{"compound": "monoclinic Ca₂InNbO₆", "space_group": "P2₁/c, #14", "method": "BLYP", "formation enthalpy [eV/atom]": -2.73}
{"compound": "cubic TiRh₃", "space_group": "Pm3̄m, #221", "method": "AM05", "formation enthalpy [eV/atom]": -0.63}
{"compound": "NaCl-type LiI", "method": "PET-OMAD, harmonic, on a structure that the potential relaxed and DFT didn't", "ν_TO(Γ) [cm⁻¹]": 156, "measured": "zone-centre TO phonon = 144 cm⁻¹ (NaCl structure)"}
{"compound": "Ag2PdO2", "space_group": "Immm", "method": "BLYP", "volume per atom [A^3/atom]": 15.5, "measured": "volume = 13.56 Å³/atom (diffraction)"}
{"compound": "monoclinic Pt₅Se₄", "space_group": "P2₁/c, #14", "method": "B3LYP", "formation enthalpy [eV/atom]": -0.41, "measured": "formation enthalpy = -265.4 kJ/mol (298 K)"}
{"compound": "monoclinic Mo₂S₃", "space_group": "P2₁/m, #11", "method": "rVV10", "formation enthalpy [eV/atom]": -0.72, "measured": "formation enthalpy = -407.1 kJ/mol, or -0.8439 eV/atom (monoclinic, 298 K)"}
{"compound": "orthorhombic EuBiW₂O₉", "space_group": "Pnma, #62", "system": "r2SCAN-optimized structure", "method": "r2SCAN0", "calculated E_g [eV]": 4.15}
{"compound": "MnWO4", "space_group": "P2/c", "method": "BEEF-vdW", "remark": "in its own antiferromagnetic order", "net magnetization [μ_B/atom]": 0.00}
{"compound": "K2Mg(CO3)2", "space_group": "R-3m", "method": "PBEsol", "a [angstrom]": 5.151, "cell parameter along the c axis [angstrom]": 17.221, "measured": "a = 5.154, c = 17.288 Å (single crystal, synchrotron single-crystal XRD)"}
{"compound": "orthorhombic Ba₂InSbSe₅", "space_group": "Cmc2₁, #36", "method": "optB88-vdW", "a [angstrom]": 4.339, "b-axis length [angstrom]": 19.154, "cell parameter along the c axis [angstrom]": 13.204, "measured": "a = 4.305, b = 18.968, c = 13.034 Å (153 K, X-ray diffraction, on the paper's own axes)"}
{"compound": "YAlO3", "space_group": "Pnma", "method": "revTPSS", "a [angstrom]": 5.335, "b-axis length [angstrom]": 7.399, "cell parameter along the c axis [angstrom]": 5.194, "measured": "a = 5.33, b = 7.37, c = 5.18 Å (on the paper's own axes)"}
{"compound": "orthorhombic Cs₂HgCl₄", "space_group": "Pnma, #62", "method": "r2SCAN+rVV10", "cohesive energy [eV/atom]": 2.81}
{"compound": "rock-salt ScN", "space_group": "Fm-3m", "method": "B3LYP", "volume per atom [A^3/atom]": 11.6, "measured": "volume = 10.94 Å³/atom (diffraction)"}
{"compound": "chalcopyrite MnGeAs₂", "method": "optB88-vdW", "a [angstrom]": 5.812, "cell parameter along the c axis [angstrom]": 11.125}
{"compound": "cubic PrPt₂", "space_group": "Fd3̄m, #227", "method": "rev-vdW-DF2", "formation enthalpy [eV/atom]": -1.05}
{"compound": "orthorhombic CaTaO₂N", "space_group": "Pmc2₁, #26", "system": "r2SCAN-optimized structure", "method": "HSE06", "calculated E_g [eV]": 2.68, "measured": "CaTaO2N (perovskite, Pnma): optical gap = 2.4 eV (powder, 298 K, diffuse reflectance onset)"}